Simulation summary

SrZrN2 (R-3m, no. 166) / DFT (r2SCAN) / formation energy: -1.56 eV per atom
NaBa2PuO6 (P21/c) / DFT (r2SCAN) / formation energy: -2.80 eV per atom
Y2Ir3Ga3 (Im-3m, no. 229), no spin / DFT (r2SCAN) / formation energy: -0.71 eV per atom
Rb2NiF4 (I4/mmm) / r2SCAN+rVV10 / formation energy: -2.76 eV per atom
Ni5SnSi4 (Cmc21, no. 36) / DFT (r2SCAN) / formation energy: -0.41 eV per atom
Sr2MnTaO6 (C2/m, no. 12) / r2SCAN+U / formation energy: -3.09 eV per atom
Ba3CrO5 (I4/mcm, no. 140) / r2SCAN+U / formation energy: -2.80 eV per atom
ScMnC2 (P4/nmm, no. 129) / DFT (r2SCAN) / formation energy: -0.28 eV per atom
ZrWFe (Cmcm, no. 63) / DFT (PBE) / formation energy: -0.13 eV per atom
Ti3Ni3BeP2 (P-62m, no. 189) / DFT (r2SCAN) / formation energy: -0.95 eV per atom
Sr2LaCl7 (P21/m, no. 11) / r2SCAN+rVV10 / formation energy: -2.83 eV per atom
Na4PuO5 (I4/m, no. 87) / DFT (r2SCAN) / formation energy: -2.27 eV per atom
cubic SrVO3 (Pm-3m, no. 221) / DFT (r2SCAN) / formation energy: -3.04 eV per atom
Ni7Pd (P4/mmm, no. 123) / DFT (r2SCAN) / formation energy: 0.03 eV per atom
Mn2CoGe2 (I4/mmm, no. 139) / DFT (r2SCAN) / formation energy: 0.02 eV per atom
Rb2FeF6 (I4/mmm, no. 139) / DFT (PBE) / formation energy: -2.45 eV per atom
Hf3Zr5Si8O32 (P2, no. 3) / DFT (r2SCAN) / formation energy: -3.43 eV per atom
BrCl (P-1, no. 2) / r2SCAN+rVV10 / formation energy: -0.05 eV per atom
cubic Laves phase YRh2 / DFT (PBE) / formation energy: -0.74 eV per atom; vs observed: formation enthalpy -196 kJ/mol (by direct-synthesis calorimetry)
BaRuOsO6 (P312, no. 149) / DFT (r2SCAN) / formation energy: -1.68 eV per atom
BaSrSbI (R3m, no. 160) / DFT (r2SCAN) / formation energy: -1.63 eV per atom
KV2F7 (Imma, no. 74) / r2SCAN+U+rVV10 / formation energy: -3.19 eV per atom
TlBiO2 (I-4) / DFT (PBEsol) / formation energy: -0.90 eV per atom
BaCrO3 (Cc, no. 9) / r2SCAN+U+rVV10 / formation energy: -2.59 eV per atom
Ba4ZnFe4O11 (I-4) / r2SCAN+U / formation energy: -2.21 eV per atom
W2BeB2 (Immm, no. 71) / DFT (r2SCAN) / formation energy: -0.33 eV per atom
Li3SbS4 (Pban, no. 50) / r2SCAN+rVV10 / formation energy: -0.92 eV per atom
SrMnF6 (R-3m, no. 166) / DFT (r2SCAN) / formation energy: -3.33 eV per atom
K7NaBaCu (P-3m1, no. 164) / DFT (r2SCAN) / formation energy: 0.01 eV per atom
CsTaB2O6 (Pmn21, no. 31) / hybrid DFT (HSE06) / formation energy: -2.68 eV per atom
RbRu(CN)3 (Fm-3m) / r2SCAN+rVV10 / formation energy: -0.20 eV per atom
CaPt3Ge2 (Imma, no. 74) / DFT (r2SCAN) / formation energy: -0.70 eV per atom